Calculated properties

MnNi6BeTe (space group Amm2) | r2SCAN+rVV10 (remark: the magnetic order is undecided) | largest atom-resolved magnetic moment 3.59 μB | magnetization 0.65 T | Fermi-level spin polarization magnitude 48 % | ferromagnetic stabilization energy relative to the lowest competing magnetic order 0.0 meV per magnetic atom
Ba2O2Pt (space group No. 139) | DFT-r2SCAN | theoretical density 8.20 g cm⁻³ | formation energy with respect to competing phases 29 meV/atom | cohesive energy per atom 5.27 eV atom⁻¹
Pd2Ga (space group Pnma) | the RPA on formation and cohesion (on PBEsol's orbitals) | RPA-calculated E_form -0.69 eV atom⁻¹ | RPA cohesive energy 3.93 eV atom⁻¹ [expt.: formation enthalpy -193 kJ/mol, or -0.667 eV per atom (give or take 0.021, by high-temperature direct synthesis calorimetry)]
MgV2O6 (space group I4/mmm) | r2SCAN+U | theoretical density 1.49 g cm⁻³ | formation energy with respect to competing phases 50 meV/atom